Q: What does PBEsol give for BaAl4O7 in C2/c (uniaxially strained by +1.2% along [001])?
A: The cell volume per atom is 13.9 Å³ per atom.

Task: estimate the SevenNet-0 (machine-learned potential) result for cubic Laves phase erbium dialuminide (+0.8% (001) biaxial strain).
Answer: cell volume per atom 20.0 Å³ per atom

Task: estimate the PET-OMat-S (machine-learned potential) result for LaSb in P4/mmm.
Answer: cell volume per atom 31.3 Å³ per atom
Experimentally, LaSb (Fm-3m) has a volume of 33.93 Å³/atom (diffraction).

Q: What does HSE06 give for GeSe2 in P41212?
A: The cell volume per atom is 28.3 Å³ per atom.

Q: What does PBEsol give for Sr2Pd3O5 in Cmmm (at p = 15 GPa)?
A: The cell volume per atom is 12.3 Å³ per atom.

Q: What does N12 give for Au2GaTe3 in Cc?
A: The cell volume per atom is 29.8 Å³ per atom.

Q: What does r2SCAN give for Ti2Ta2Nb2C3 in C2/m (uniaxially strained by -1.5% along [100])?
A: The cell volume per atom is 13.7 Å³ per atom.

Q: What does r2SCAN give for Ga3Sb2 in R-3m?
A: The cell volume per atom is 22.8 Å³ per atom.

Task: estimate the PBEsol result for BaNbN2O8 in P-3m1.
Answer: cell volume per atom 13.0 Å³ per atom

Q: What does PBEsol give for Al7P6Sb in Cm (at p = 1 GPa)?
A: The cell volume per atom is 21.3 Å³ per atom.

Task: estimate the r2SCAN result for ordered Sn0.5Ge1.5Pb3 in I-4m2.
Answer: cell volume per atom 35.3 Å³ per atom

Q: What does PET-OMat-S (machine-learned potential) give for ordered Hf0.5Zr1.5ZnAl3 in R3m?
A: The cell volume per atom is 17.4 Å³ per atom.

Task: estimate the rMS-RPBEl result for Zr2NbB6 in R-3m.
Answer: cell volume per atom 9.9 Å³ per atom

Q: What does mBEEF give for IrGa2Al6 in P-62m?
A: The cell volume per atom is 16.3 Å³ per atom.

Q: What does r2SCAN give for ordered BiIn0.5Ga0.5CO in P3m1?
A: The cell volume per atom is 16.0 Å³ per atom.

Q: What does LDA give for Mn2PtPdNi2 in P4/mmm?
A: The cell volume per atom is 12.4 Å³ per atom.

Task: estimate the r2SCAN result for SnWO5 in C2.
Answer: cell volume per atom 11.9 Å³ per atom

Task: estimate the PET-OMat-S (machine-learned potential) result for beta-uranium disilicide in P6/mmm (+2% (10-10) biaxial strain).
Answer: cell volume per atom 18.2 Å³ per atom
Experiment gives unstrained USi2 (P6/mmm) a volume of 20.08 Å³/atom (diffraction).

Task: estimate the MACE-MPA-0 (machine-learned potential) result for Hg3PbTe4 in P-43m.
Answer: cell volume per atom 40.2 Å³ per atom

Q: What does SevenNet-l3i5+D3(BJ) (machine-learned potential) give for Hf2N2O in I4/mmm?
A: The cell volume per atom is 17.2 Å³ per atom.

Q: What does EAM (force field) give for TiAl8 in I4/mmm?
A: The cell volume per atom is 16.8 Å³ per atom.

Task: estimate the r2SCAN result for Ti4Pd3Pt in Fmm2.
Answer: cell volume per atom 15.5 Å³ per atom

Q: What does PET-OMAD-S+D3(BJ) (machine-learned potential) give for antimony selenide bromide in P6_3mc?
A: The cell volume per atom is 27.4 Å³ per atom.

Q: What does MACE-MPA-0 (machine-learned potential) give for CuAuAl2Se4 in I-4 (at 4 GPa)?
A: The cell volume per atom is 22.3 Å³ per atom.

Task: estimate the r2SCAN result for LaIrAs in I41md (-4.5% uniaxial strain along [100]).
Answer: cell volume per atom 21.9 Å³ per atom

Task: estimate the r2SCAN result for TaAsTe in P4/nmm.
Answer: cell volume per atom 23.3 Å³ per atom

Task: estimate the LAK result for Sn7Si in P-4m2.
Answer: cell volume per atom 35.4 Å³ per atom

Task: estimate the GFN1-xTB (tight binding) result for ZrPd8 in I4/mmm.
Answer: cell volume per atom 16.6 Å³ per atom

Task: estimate the PET-MAD-S 1.6 (machine-learned potential) result for ordered Ga0.25Al0.75P0.5Sb0.5 in Amm2 (uniaxially strained by -2% along [001]).
Answer: cell volume per atom 24.4 Å³ per atom

Q: What does rigid-ion Morse (force field) give for Ba2Sc2O5 in Pbam (at p = 6 GPa)?
A: The cell volume per atom is 14.9 Å³ per atom.

Q: What does PBEsol give for CsKHgPb in Ama2?
A: The cell volume per atom is 41.9 Å³ per atom.

Q: What does r2SCAN give for Nb3VO10 in P1 (+1.6% biaxial strain in the (001) plane)?
A: The cell volume per atom is 11.9 Å³ per atom.